DFT results

When ScGa6AlN8 in P-42m is calculated with PBEsol, the isotropically averaged refractive index n(λ → ∞) is 2.447 and the signed birefringence (nε − nω) is 0.002. We ran SevenNet-l3i5 (machine-learned potential) on tetragonal ZnCuBaAs₂ in #119 (remark: without LO-TO splitting) and found that its top zone-centre optical mode is 166 cm⁻¹. When CoAl2 in Cmcm is calculated with LDA (VWN), the density of states within about 0.2 eV of the Fermi energy is 0.449 states/eV per atom. When rhombohedral Cd₃Mg₂Te₅ in #160 (-1% biaxial strain in the (10-10) plane) is calculated with PBEsol (remark: without LO-TO splitting), the top zone-centre optical mode is 273 cm⁻¹. When tetragonal Zr₂Hf in #139 is calculated with MACE-MPA-0 (machine-learned potential), the cell volume per atom is 23.0 Å³/atom. We ran PBEsol+D3(BJ) on orthorhombic Mg₃CdSeTe₃ in #38 and found that its speed of sound (shear waves, polycrystal) is 1.650 km s⁻¹ and its Debye temperature ΘD from the average sound velocity is 177.1 K. When hexagonal Al₃Rh in #194 is calculated with PET-OMat-S (machine-learned potential) (remark: without LO-TO splitting), the top zone-centre optical mode is 370 cm⁻¹. We ran HSEsol on cubic PdNiCa₂ in #225 (on the lattice of Ca2PtPd) (remark: doubtful: the cells may be in different spin or electronic states, so their differences needn't come from the stated change) and found that its min. optical phonon freq. at Γ (imag. as negative) is 75.30 cm⁻¹. When RbCrF6 in R-3 (-3.6% biaxial strain in the (0001) plane, other dimensions held) is calculated with GW (G0W0 from r²SCAN), the computed Eg is 3.04 eV. When orthorhombic GaO in #71 is calculated with r2SCAN, the a-axis lattice constant is 3.290 Å, the b lattice parameter is 3.954 Å, the unit-cell edge length c is 8.229 Å, the crystal density is 5.318 g/cm³, the average distance from each atom to its closest neighbor is 1.945 Å and the mean interatomic distance between gallium and its 4 nearest neighbouring atoms is 2.014 Å. When hexagonal MoZr₂C in #187 is calculated with HISS, the computed Eg is 0.00 eV. When IrAl4 in R-3m is calculated with PET-OMat-S (machine-learned potential), the min. optical phonon freq. at Γ (imag. as negative) is 79.70 cm⁻¹. When rhombohedral Sr₄TeSe₃ in #166 is calculated with LDA, the electron effective mass is 0.35 m_0. When CsCdBiBr6 in P312 is calculated with LDA (remark: without LO-TO splitting), the top zone-centre optical mode is 167 cm⁻¹. We ran r2SCAN on orthorhombic V₂MgO₅ in #63 and found that its a-axis lattice constant is 3.665 Å, its b lattice parameter is 10.01 Å, its unit-cell edge length c is 11.00 Å, its crystal density is 3.394 g/cm³ and its average distance from each atom to its closest neighbor is 1.799 Å. When it is measured, a = 3.692 Å (X-ray diffraction, on the paper's own axes). We ran HSE06 on tetragonal AlGaIn₂N₄ in #111 and found that its computed smallest valence-to-conduction band gap at the same k-point is 1.892 eV. We ran PET-OMat-S (machine-learned potential) on orthorhombic Al₂Ga₂PAs₃ in #42 (-0.75% biaxial strain in the (001) plane) and found that its E_strained − E_unstrained is 0.839 meV/atom and its direction-averaged in-plane stress σip (positive for tension) is -0.809 GPa. We ran WC on Ti2Ni2InSb in I-42d and found that its harmonic average of the effective mass of holes over crystal directions is 1.004 m_0. When LaAgCdAs2 in P3m1 is calculated with r2SCAN, the formation energy is -0.84 eV/atom. When hexagonal RhMo in #187 is calculated with PET-OMAD-S (machine-learned potential), the compression modulus is 226 GPa. We ran OFR2 on tetragonal Ru₃Ta₂Lu in #123 and found that its cell volume per atom is 16.3 Å³/atom. When monoclinic Pt₂ZrHfS₆Se₂ in #8 is calculated with r²SCAN+D3(BJ), the crystal density is 6.522 g/cm³, the average distance from each atom to its closest neighbor is 2.489 Å, the a-axis lattice constant is 23.38 Å, the b lattice parameter is 3.632 Å, the unit-cell edge length c is 6.290 Å and the conventional-cell β is 105.6 deg. We ran HSE06 on monoclinic La₆Te₄SO in #12 (at 2 GPa) and found that its computed Eg is 0.00 eV. We ran HSE06 on rhombohedral InSc₂Sb in #166 (remark: without LO-TO splitting) and found that its top zone-centre optical mode is 235 cm⁻¹. We ran HSE06 on monoclinic SnLi₂GeSe₃S in #8 and found that its mean interatomic distance between sulfur and its 3 nearest neighbouring atoms is 2.406 Å and its mean interatomic distance between selenium and its 3 nearest neighbouring atoms is 2.525 Å. We ran HSE06 on Y5B in R-3m and found that its cell volume per atom is 29.4 Å³/atom. We ran HISS+SOC on rhombohedral Ga₃RuCaLi in #160 and found that its cell volume per atom is 17.4 Å³/atom. We ran PET-MAD-S 1.6 (machine-learned potential) on rhombohedral Ga₂AuLa in #166 (-1.5% biaxial strain in the (0001) plane) and found that its cell volume per atom is 21.7 Å³/atom. When V3Cu2 in I4/mmm is calculated with r2SCAN, the a-axis lattice constant is 3.012 Å, the unit-cell edge length c is 13.83 Å, the crystal density is 7.411 g/cm³ and the average distance from each atom to its closest neighbor is 2.516 Å. We ran HSEsol+SOC on rhombohedral InSbGeTe₄ in #160 (+1% biaxial strain in the (0001) plane) and found that its computed Eg is 0.36 eV. We ran LDA on rutile GeO₂ (-2% uniaxial strain along [110]) and found that its E_strained − E_unstrained is 5.507 meV/atom and its applied uniaxial stress (σ > 0 for tension) is -9.850 GPa. When hexagonal Cu₂Ni₃La in #191 (-2.4% biaxial strain in the (0001) plane) is calculated with r2SCAN (remark: without LO-TO splitting), the top zone-centre optical mode is 291 cm⁻¹.